Calculated properties

compound  space group  functional  result  measured
Hf4Zn3Al  Pmm2  r2SCAN  mean Bader charge on hafnium atoms 1.01 e; mean Bader charge on zinc atoms -1.21 e; mean Bader charge on aluminum atoms -0.38 e  -
BaPo  Fm-3m  r2SCAN+rVV10  energy offset between the first and second valence bands 0.00 eV  -
Ni2P  P-62m  r2SCAN  worst-axis ρ$_{0λ}$ 13.4 ×10⁻¹⁶ Ω m²  -
MnTi$_5$S$_{10}$  #164  r2SCAN+rVV10  elastic tensor component C$_{11}$ 144 GPa; elastic tensor component C$_{12}$ 27.4 GPa; elastic tensor component C$_{13}$ 13.3 GPa; elastic tensor component C$_{33}$ 52.5 GPa; elastic tensor component C$_{44}$ 16.4 GPa; elastic tensor component C$_{14}$ 3.5 GPa  -
Zr(IO3)4  P4/n  r2SCAN+rVV10 shifted to the HSE06 gap  photon energy hν at the 1 per micron onset of direct absorption 4.97 eV; calculated absorption onset relative to the band gap 0.21 eV; photon energy hν at the 10 per micron onset of direct absorption 5.21 eV; optical absorption coefficient for vertical transitions at a wavelength of 589 nm 0.00 per μm; photovoltaic efficiency limit of a 0.5 μm film from direct optical transitions 0.0 %  -
SrCaNi(PO$_4$)$_2$  #2  HSE06  calculated E$_g$ (direct) 4.97 eV  -
SmZrF$_7$  #14  r2SCAN  energy offset between the first and second valence bands 0.00 eV  -
cadmium(II) sulfide  #87  r2SCAN+rVV10  average volume per atom 30 Å³/atom  CdS (F-43m): volume = 24.81 Å³/atom (diffraction)